We ran rev-vdW-DF2 on O1-NiO2 in P-3m1, no. 164 (+2.25% shear strain between [11-20] and [1-100]) and found that its computed lowest direct bandgap is 0.925 eV.
When AsCl5 in P21/c, no. 14 (on the lattice of SbCl5) is calculated with optPBE-vdW, the computed lowest direct bandgap is 1.184 eV.
We ran MS-PBEl on Al4NPAs2 in P3m1, no. 156 and found that its computed lowest direct bandgap is 0.154 eV.
We ran DD-r²SCANH on AlCl3 in P21/c, no. 14 (at 8 GPa) and found that its computed lowest direct bandgap is 6.851 eV.
When wolframite-type MgWO4 in P2/c (-1% uniaxial strain along [010]) is calculated with TM, the computed lowest direct bandgap is 3.422 eV. In experiments on MgWO4 (P2/c), the optical gap is 4.17 eV (at an unstated temperature, by ultraviolet–visible spectroscopy, on a sample made by solid-state reaction).
We ran r²SCAN0 on In4GeO4 in Cmc21 and found that its computed lowest direct bandgap is 2.570 eV.
When Sn3HfSe8 in P-3m1, no. 164 is calculated with r²SCAN+D3(BJ), the computed lowest direct bandgap is 0.573 eV.
When CaK2I4 in I4/mmm, no. 139 is calculated with DD-PBE0, the computed lowest direct bandgap is 5.739 eV.
When PoBiBr in P3m1, no. 156 is calculated with PBE0, the computed lowest direct bandgap is 1.719 eV and the median photon energy hν for optical transitions is 4.164 eV.
When Bi3PTe6 in R3m, no. 160 is calculated with PBEsol0, the computed lowest direct bandgap is 0.909 eV.
When Al2LuLaO6 in P4/mmm, no. 123 is calculated with TPSS, the computed lowest direct bandgap is 3.732 eV.
We ran r²SCAN+D3(BJ) on SiH2Br2 in C2/c, no. 15 (at 2 GPa) and found that its computed lowest direct bandgap is 5.238 eV.
When As2S3 in P-1, no. 2 (+1.5% uniaxial strain along [010], other dimensions held) is calculated with HSE06+D3, the computed lowest direct bandgap is 3.087 eV, the strain energy per atom is 0.463 meV per atom and the applied uniaxial stress (σ > 0 for tension) is 0.369 GPa. Experimentally, unstrained As2S3 (phase not stated) has a smallest direct gap of 2.9 eV (single crystal, optical absorption and reflectivity).
When ordered AlP0.4Sb0.6 in Imm2, no. 44 is calculated with HSE06, the computed lowest direct bandgap is 1.028 eV.
We ran HSE06 on BiAlPt2ZrHf in I-4, no. 82 and found that its computed lowest direct bandgap is 1.225 eV.
When minium (Pb3O4) (-1% biaxial strain in the (100) plane) is calculated with HSE06, the computed lowest direct bandgap is 2.168 eV.
We ran HSE06 on ordered Rb2.5Li0.5Sb0.5As0.5 in R3m, no. 160 (on the lattice of K5LiSbAs) and found that its computed lowest direct bandgap is 1.581 eV and its m_h* (harmonic average over directions) is 1.152 m₀.
When C7H8N4Te in P21, no. 4 is calculated with HSEsol, the computed lowest direct bandgap is 2.421 eV.
When Cd3PCl3 in Pm, no. 6 is calculated with HSE06, the computed lowest direct bandgap is 2.047 eV, the Hill shear modulus is 7.62 GPa, the E_VRH is 20.30 GPa, the Poisson's ratio from the Hill-averaged bulk and shear moduli is 0.332, the v_L (polycrystal) is 2.919 km s⁻¹ and the polycrystalline shear wave velocity is 1.463 km s⁻¹.
We ran rev-vdW-DF2 on ordered Hf0.5Zr0.5SiC2 in P3m1, no. 156 and found that its computed lowest direct bandgap is 0.877 eV.
We ran r²SCAN+D3(BJ) on demicheleite-(Br) (BiSBr) in Pnma (+2.4% biaxial strain in the (010) plane) and found that its computed lowest direct bandgap is 2.422 eV. Measurements on BiSBr (Pnma) find a smallest direct gap of 2.25 eV (nanostructure, optical absorption).
When BiS2 in C2/m, no. 12 (-0.8% uniaxial strain along [001]) is calculated with rev-vdW-DF2, the computed lowest direct bandgap is 1.249 eV.
We ran HISS on C6Al2Cl10N2S4 in P-1 (at 6 GPa) and found that its computed lowest direct bandgap is 1.823 eV and its m_h* (harmonic average over directions) is 3.301 m₀.
We ran HSE06 on CuGaBaS3 in Cmcm, no. 63 (on the lattice of BaScCuS3) and found that its computed lowest direct bandgap is 0.560 eV.